We ran DFT (LDA) on Zn3STe2 (P1, #1) and found that its hole effective mass (harmonic mean over directions) is 0.363 m_0.
We ran DFT-PBEsol on NaCu2VS4 (P-42m) (+1.2% uniaxial strain along [110]) (remark: doubtful) and found that its hole effective mass (harmonic mean over directions) is 0.798 m_0.
We ran DFT-HSE06 on HfIrAu (Cmcm, #63) (remark: without LO-TO splitting) and found that its highest Γ-point phonon frequency is 203 cm^-1.
We ran DFT-r2SCAN on 9R-ZnS (R3m, #160) and found that its elastic constant C33 is 149.8 GPa, its elastic constant C44 is 30.08 GPa, its ν (Hill average) is 0.304, its polycrystalline P-wave velocity is 5.514 km/s, its S-wave velocity of the polycrystalline material is 2.928 km/s and its Debye temperature from elastic constants is 361.4 K. In the lab, ZnS (F-43m) shows a longitudinal speed of sound of 5.398 km/s (295 K, Voigt-Reuss-Hill average of measured elastic constants) and a transverse speed of sound of 2.78 km/s (from the shear modulus and density). In the lab, ZnS (cubic, F-43m) shows a Poisson's ratio of 0.31 (polycrystal, 293 K). In the lab, ZnS (phase not stated) shows a Debye temperature of 315 K (calorimetric, low-temperature limit).
We ran DFT-HSE06 on ordered Hf0.5Ti0.5TaO4 (P2/m, #10) and found that its calculated E_gap is 0.00 eV.
When EuOBr (P4/nmm) (+2.4% uniaxial strain along [001]) is calculated with rev-vdW-DF2, the lattice parameter a is 3.920 Å, the cell length c is 8.032 Å, the theoretical density is 6.670 g/cm^3, the avg. NN distance rNN is 2.595 Å, the smallest first-neighbour distance of europium is 2.298 Å and the longest Eu–neighbour distance in the first coordination sphere is 2.298 Å. When unstrained EuOBr (P4/nmm) is measured, the density is 6.67 g/cm³. When unstrained EuOBr (PbFCl type, P4/nmm) is measured, a = 3.908 Å.
When ordered CuSn0.5Si0.5P2 (C2, #5) is calculated with DFT-PBEsol, the calculated E_gap is 0.00 eV.
We ran PBEsol+DMFT on Zr6CrSb2 (P-62m, #189) and found that its max. long-lived d moment (PM state) is 0.492 Bohr magnetons, its largest equal-time local magnetic moment of any d shell is 2.092 Bohr magnetons and its quasi-particle mass in units of the bare band mass is 1.086.
We ran PBEsol+SOC on CrNi (Pm-3m, #221) and found that its net magnetic moment μ is 0.00 μ_B/atom.
When CaCo2Sn2 (I4/mmm) is calculated with DFT-PBEsol, the E_form is -0.21 eV per atom.
When Cs2KVBr6 (Fm-3m, #225) (treated as non-magnetic) is calculated with DFT-r2SCAN, the total energy referenced to the ferromagnetically initialised calculation is 1355 meV per V atom.
We ran DFT-r2SCAN on Ag3In2 (P-3m1, #164) and found that its E_form is -0.03 eV per atom.
When TaNi7 (I4/mmm, #139) is calculated with EAM (force field), the frequency of the lowest Γ-point optical mode (negative values denote imaginary frequencies) is 124.0 cm^-1.
We ran DFT-HSE06 on Ti2FePdSb2 (I-42d, #122) (at 5 GPa) and found that its calculated Eg (direct) is 1.394 eV.
We ran EAM (force field) on ZrAu3 (Pmmn, #59) (-3% (010) biaxial strain) (remark: doubtful: it relaxed to a cell whose proportions differ from the given one's by over 8%) and found that its total energy per atom referenced to zero strain is 11.60 meV per atom and its average in-plane stress (tensile positive) is -2.721 GPa.
We ran TASK on V3Te2Se4 (Cm, #8) (+1% uniaxial deformation along [010]) and found that its near-Fermi-level density of states (DOS, window half-width ≈ 0.2 eV) is 0.442 states/eV per atom.
We ran DFT-PBEsol on RuNi2Pt2Pd (P4/mmm, #123) (under biaxial strain of +2% in the (001) plane, other dimensions fixed) and found that its net magnetic moment μ is 0.25 μ_B/atom.
When BaCaMnO4 (I4mm) (+1% uniaxial strain along [001]) is calculated with DFT-HSE06, the volume per atom is 13.3 A^3/atom.
When RhAsS (Pmn2_1, #31) is calculated with PET-MAD-S 1.6 (machine-learned potential), the compression modulus is 142 GPa.
When Na2ScAsSe2S2 (P2/m, #10) is calculated with DFT-r2SCAN, the volume per atom is 21.6 A^3/atom.
When BaLa2Hg4 (Immm, #71) is calculated with r²SCAN+SOC, the near-Fermi-level density of states (DOS, window half-width ≈ 0.2 eV) is 0.870 states/eV per atom.
We ran HSE06+D3(BJ) on Nb2ZrSeTe5 (P3m1, #156) (-1.2% (0001) biaxial strain) and found that its near-Fermi-level density of states (DOS, window half-width ≈ 0.2 eV) is 0.434 states/eV per atom.
When BeFe2Si (Fm-3m, #225) (at the lattice parameters of CoFe2Si) is calculated with DFT-HSE06, the net magnetic moment μ is 0.45 μ_B/atom.
We ran DFT-HSE06 on perovskite MgGeO3 (Pnma, #62) and found that its calculated Eg (direct) is 4.988 eV and its median optical transition energy is 12.64 eV. Measurements on MgGeO3 (Pbca) find an optical gap of 5.68 eV (polycrystal, 295 K, diffuse reflectance).
When Pb6IrO (P-31m, #162) is calculated with DFT-PBEsol, the near-Fermi-level density of states (DOS, window half-width ≈ 0.2 eV) is 0.637 states/eV per atom, the G_Hill is 7.36 GPa, the VRH Young's modulus is 20.98 GPa, the elastic constant C11 is 69.81 GPa, the elastic constant C12 is 47.31 GPa and the elastic constant C13 is 32.92 GPa.
When ordered MoZrS2.5Te1.5 (P3m1, #156) (at the lattice parameters of Mo2W2S5Te3) is calculated with DFT-HSE06, the net magnetic moment μ is 0.07 μ_B/atom.
When ordered Sn0.25Si0.75O2 (Immm, #71) (-2.25% uniaxial deformation along [100]) is calculated with DFT-PBEsol, the volume per atom is 8.9 A^3/atom.
When Mg2BeCd3Se6 (P3m1, #156) is calculated with DFT (LDA) (remark: doubtful: it includes the strain energy of another functional's geometry), the E_form is -0.74 eV per atom.
When ordered InSe1.25S0.75 (Cm, #8) (Cm-ordered, unlike-pair fraction 33%) is calculated with DD-RSH-CAM, the calculated E_gap is 1.15 eV.
When MgLa2 (I4/mmm, #139) (at 6 GPa) is calculated with DFT-HSE06, the calculated E_gap is 0.00 eV.
We ran DFT-r2SCAN on Sr2LaO3F (P4/nmm) and found that its effective mass of electrons is 0.49 m_0.
When NbPtAg3Pd (P1, #1) is calculated with SevenNet-0 (machine-learned potential), the E_form is -0.15 eV per atom.